formula & space group & system & functional & remark & result & experimental value \\
\hline
In7Te10 & R32 & - & DD-PBE0 & - & theoretical maximum bandgap in the neighbourhood of the Fermi energy 1.604 eV; theoretical energy of the lowest unoccupied state relative to the highest occupied state 1.604 eV & - \\
KH2N & #18 & - & M06 & - & theoretical maximum bandgap in the neighbourhood of the Fermi energy 4.319 eV; theoretical energy of the lowest unoccupied state relative to the highest occupied state 4.319 eV & - \\
SbAlTe3 & #2 & Hf replacing Sb, 1 in every 6 substituted & HSE06 & - & theoretical maximum bandgap in the neighbourhood of the Fermi energy 0.207 eV; theoretical energy of the lowest unoccupied state relative to the highest occupied state 0.000 eV & - \\
RbFeO6I & P312 & - & HSE06 & - & theoretical maximum bandgap in the neighbourhood of the Fermi energy 3.107 eV; theoretical energy of the lowest unoccupied state relative to the highest occupied state 3.107 eV; largest single-site spin moment (m_max) 1.883 Bohr magnetons & - \\
ZnTe & - & Hf replacing Zn, x_Hf = 25% & WC & doubtful: the moment doesn't fit the electron count, so bands are partly filled on this k-mesh & theoretical maximum bandgap in the neighbourhood of the Fermi energy 1.417 eV; theoretical energy of the lowest unoccupied state relative to the highest occupied state 0.000 eV & undoped ZnTe (F-43m): band gap 2.26 eV \\
LiLa2CuO2S2 & #115 & - & HSE06 & - & theoretical maximum bandgap in the neighbourhood of the Fermi energy 3.424 eV; theoretical energy of the lowest unoccupied state relative to the highest occupied state 3.424 eV & - \\
ordered PbS0.25Se0.5Te0.25 & #10 & - & r2SCAN+rVV10 & - & theoretical maximum bandgap in the neighbourhood of the Fermi energy 0.374 eV; theoretical energy of the lowest unoccupied state relative to the highest occupied state 0.374 eV & - \\
NaAcTe2 & R-3m & neutral Ac interstitial, 28-atom cell & HSE06 & doubtful: a label or description may not fit the structure that was computed & theoretical maximum bandgap in the neighbourhood of the Fermi energy 1.657 eV & - \\